Computed values

| formula | space group | case | theory | result | lab value |
|---|---|---|---|---|---|
| rock-salt KBr | Fm-3m | - | rVV10 | lattice parameter a 6.554 Å | a = 6.59 Å (rock salt, single crystal, X-ray diffraction) |
| fluorite CeO2 | - | - | revPBE | electronic part of the relative permittivity (εel) 7.94 | electronic permittivity 5.31 (single crystal, transmissivity and reflectivity) |
| russellite Bi2WO6 | - | - | revPBE+D3 | theoretical direct band gap 2.24 eV | - |
| LuN | Fm-3m | - | HSE06 | lattice parameter a 4.771 Å | a = 4.766 Å (rock-salt) |
| ThMn12-type TiBe12 | - | - | rVV10 | magnetic moment per atom 0.00 μ_B/atom | - |
| alpha-SrTa2O6 | - | - | revPBE | average volume per atom 13.8 Å3/atom | volume 13.12 Å³/atom (diffraction) |
| CoPt3 | Pm-3m | - | HSE06 | average volume per atom 14.6 Å3/atom | volume 14.06 Å³/atom (diffraction) |
| ErPdBi | F-43m | - | PBE+D3 | average volume per atom 24.0 Å3/atom | - |
| β-Ag2Te | P21/c | - | revPBE | E_f -0.07 eV/atom | formation enthalpy -36 kJ/mol, or -0.124 eV/atom (monoclinic, 298 K) |
| NaOsO3 | Pnma | - | vdW-DF3-opt2 | B0 161 GPa | bulk modulus 152 GPa (orthorhombic perovskite, synchrotron XRD compression to 41 GPa) |
| A15 V3Sn | Pm-3n | - | PBE | lattice parameter a 4.962 Å | a = 4.96 Å (beta-W type, polycrystal, X-ray diffraction) |
| chalcopyrite LiGaTe2 | I-42d | - | optB88-vdW | lattice parameter a 6.368 Å; cell parameter along the c axis 11.967 Å | a = 6.338, c = 11.701 Å (chalcopyrite, 300 K, powder XRD) |
| D-type Er2S3 | - | - | revPBE | average volume per atom 23.9 Å3/atom | volume 22.95 Å³/atom (diffraction) |
| Ti4O7 | P-1 | on the r2SCAN+U structure | r²SCANh | theoretical electronic band gap 0.93 eV | Ti4O7 (phase not stated): optical gap 0.25 eV (low-temperature phase, approximate, optical absorption onset) |
| alpha-FeP4 | P21/c | - | optB86b-vdW | average volume per atom 14.4 Å3/atom | FeP4 (C2221): volume 14.13 Å³/atom (diffraction) |
| tetragonal CsAuCl3 perovskite | I4/mmm | - | r²SCAN-L | lattice parameter a 7.459 Å; cell parameter along the c axis 10.954 Å | a = 7.495, c = 10.88 Å (tetragonal distorted perovskite, powder X-ray diffraction) |
| BaAg2SnS4 | I222 | - | PBE | lattice parameter a 6.853 Å; lattice constant b 7.354 Å; cell parameter along the c axis 8.285 Å | a = 6.854, b = 7.127, c = 8.117 Å (diffraction, on the paper's own axes) |
| W18O49 | P2/m | - | HSEsol | E_f -2.16 eV/atom | formation enthalpy -13800 kJ/mol (monoclinic) |
| NbFeSb | F-43m | - | PBE+U | sound velocity, longitudinal 5.70 km s⁻¹; shear-wave speed 3.10 km s⁻¹; Debye temperature TD 394 K | Debye temperature 375 K (polycrystal, calorimetric, C/T vs T² fit below 11 K) |
| tetragonal Na3SbS4 | P-421c | - | PBE0 | E_f -0.88 eV/atom | - |
| EuCdGeSe4 | Ama2 | - | PBE+D3 | E_f -0.88 eV/atom | - |
| cubic BaSnO3 | - | r2SCAN-optimized structure | G0W0@r²SCAN | theoretical electronic band gap 2.97 eV | band gap 2.99 eV (cubic perovskite, single crystal, 298 K, indirect, melt-grown, undoped, optical absorption) |
| rock-salt TaC | Fm-3m | - | rev-vdW-DF2 | B0 334 GPa | bulk modulus 330 GPa |
| PrPt | Pnma | - | r²SCAN+rVV10, corrected for spin-orbit coupling | E_f -1.16 eV/atom | PrPt (Cmcm): formation enthalpy -206.9 kJ/mol (298 K, high temperature calorimetry) |
| Tb3Fe5O12 garnet | - | - | BEEF-vdW | lattice parameter a 12.518 Å | a = 12.436 Å (garnet, 298 K) |
| phenacite-type Zn2GeO4 | - | r2SCAN-optimized structure | evGW0 | theoretical direct band gap 5.30 eV | band gap 4.9 eV (300 K) |
| Cs2Cd3Te4 | Ibam | - | r²SCAN-L | lattice parameter a 6.790 Å; lattice constant b 13.233 Å; cell parameter along the c axis 15.660 Å | a = 6.667, b = 13.01, c = 15.39 Å (diffraction, on the paper's own axes) |
| HgCdSBr | Cmmm | - | r²SCAN0 | average volume per atom 27.7 Å3/atom | - |
| orthorhombic BiTaO4 | - | - | RPBE | static relative permittivity 48.2 | BiTaO4 (phase not stated): static permittivity 43.5 (ceramic, at microwave frequency) |
| beryl (Be3Al2Si6O18) | - | - | r²SCAN+rVV10 | B0 188 GPa | bulk modulus 181 GPa (beryl, 298 K, adiabatic, Voigt-Reuss-Hill average) |
| Ba2YInTe5 | Cmc21 | - | MS2 | lattice parameter a 4.554 Å; lattice constant b 20.342 Å; cell parameter along the c axis 14.138 Å | a = 4.514, b = 20.087, c = 14.093 Å (153 K, diffraction, on the paper's own axes) |
| Li2WO4 | R-3 | - | PBE0 | lattice parameter a 14.401 Å; cell parameter along the c axis 9.592 Å | a = 14.361 Å (trigonal, 300 K, powder XRD) |